Calculated properties

| Formula | Space group | System | Functional | Atomic volume [A^3/atom] | expt. |
|---|---|---|---|---|---|
| As2 Ni2 Zn1 | R-3m, no. 166 | - | r2SCAN+rVV10 | 15.6 | - |
| Se5 Sn1 W1 | P1, no. 1 | - | r2SCAN+rVV10 | 24.9 | - |
| monoclinic copper germanium sulfide | Cc, no. 9 | - | r2SCAN meta-GGA | 18.3 | - |
| V2O3 (vanadium sesquioxide) | P2_1/c, no. 14 | - | r2SCAN+U | 9.8 | V2O3 (R-3c): volume = 9.86 Å³/atom (diffraction) |
| Bi1 La1 O5 Ru1 | C2/m, no. 12 | - | r2SCAN+rVV10 | 13.9 | - |
| VN (vanadium nitride) | P-62m, no. 189 | - | r2SCAN meta-GGA | 9.2 | VN (Fm-3m): volume = 8.82 Å³/atom (293 K, diffraction) |
| CuGe2Sb2 | P-3m1 | no spin | r2SCAN+rVV10 | 23.9 | - |
| Ge1 O5 Ru2 | Pmn2_1, no. 31 | - | r2SCAN meta-GGA | 10.2 | - |
| Ag1 Er1 Si3 Sr1 | Fmmm, no. 69 | - | r2SCAN meta-GGA | 21.3 | - |
| LaMg2GaO5 | Cmcm | - | r2SCAN meta-GGA | 11.2 | - |
| Cu1 O4 Sc2 | P2_1/c, no. 14 | - | r2SCAN meta-GGA | 11.1 | - |
| Ca7 O12 Ru2 | R32, no. 155 | - | HSE06 hybrid DFT | 13.0 | - |
| Fe1 O6 Sb2 Sc1 | P2_1/c, no. 14 | - | r2SCAN+U+rVV10 | 13.9 | - |
| Al1 Mo1 O4 | Cmmm, no. 65 | - | r2SCAN meta-GGA | 9.9 | - |
| MoMn4Fe3 | R-3m | - | r2SCAN meta-GGA | 13.5 | - |
| Fe2 In3 O9 V1 | P6_3mc, no. 186 | - | r2SCAN+U | 11.9 | - |
| NaHF2 | R-3m | - | r2SCAN meta-GGA | 11.6 | volume = 11.98 Å³/atom (diffraction) |
| Ga1 Nb1 O6 Ru1 | P4_2nm, no. 102 | - | r2SCAN meta-GGA | 10.8 | - |
| monoclinic wolframite-type copper tungstate | P2/c, no. 13 | - | r2SCAN+U+rVV10 | 10.8 | CuWO4 (P-1): volume = 11.02 Å³/atom (diffraction) |
| B1 Ga2 | P-1, no. 2 | - | r2SCAN meta-GGA | 16.1 | - |
| Cl7 Tl1 Yb1 Zn1 | P-1, no. 2 | - | r2SCAN meta-GGA | 27.1 | - |
| In1 Sn1 V6 | Pm-3, no. 200 | - | DFT (PBEsol) | 14.7 | - |
| Mn4 Ti5 | R-3, no. 148 | - | r2SCAN meta-GGA | 14.7 | - |
| Al1 H1 Li1 O1 | Cm, no. 8 | - | r2SCAN+rVV10 | 9.1 | - |